* molybdenite (molybdenum disulphide) (P63/mmc, #194): r2SCAN+D4 modulus of rigidity (G) 38 GPa, modulus of elasticity in tension 92 GPa; vs lab value: Young's modulus 330 GPa (suspended thin sheets, average)
* ordered CdSnSb0.5P1.5 (C2, #5): r2SCAN+rVV10 E_form -0.11 eV/atom
* D019 Fe3Sn (P63/mmc, #194): r2SCAN average volume per atom 14.2 Å^3/atom; vs lab value: volume 13.98 Å³/atom (diffraction)
* Cd5OS4 (I-4, #82): r2SCAN net spin moment 0.00 μ_B/atom
* CuNbO3 (C2/m, #12), (111) surface: r2SCAN+rVV10 (remark: perhaps lowered by a distortion) surface formation energy 0.78 J m-2
* Ca3Pt2Al (Fd-3m, #227): r2SCAN average volume per atom 22.2 Å^3/atom
* SrNiTeO6 (P312): r2SCAN+rVV10 ρ 5.23 g cm⁻³, E_compound − E_competing phases -45 meV per atom, cohesive energy of the solid 4.65 eV/atom
* monoclinic double perovskite Sr2MnTeO6: r2SCAN ρ 5.82 g cm⁻³, E_compound − E_competing phases 40 meV per atom, cohesive energy of the solid 4.94 eV/atom
* ZnAlSbTe (Pmn21, #31): r2SCAN net spin moment 0.00 μ_B/atom
* orthorhombic magnesium germanium nitride, neutral magnesium-site vacancy, Mg-rich: r2SCAN formation energy E_f 6.96 eV
* sulphotsumoite (Bi3Te2S), zinc interstitial: a hydrogen-like model (on r2SCAN+rVV10's band mass) (remark: a hydrogen-like estimate) EC − ED 0.00 eV, depth of the defect's deepest level from the nearer band edge 0.00 eV
* ordered CdGe0.5Si0.5P2 (I-4, #82), phosphorus self-interstitial: the study of a defect (r2SCAN, against HSE06's band edges) defect formation energy at mid-gap under the most favorable growth conditions 2.84 eV, formation energy of the interstitial with the Fermi level at midgap, referenced to the pure element 2.82 eV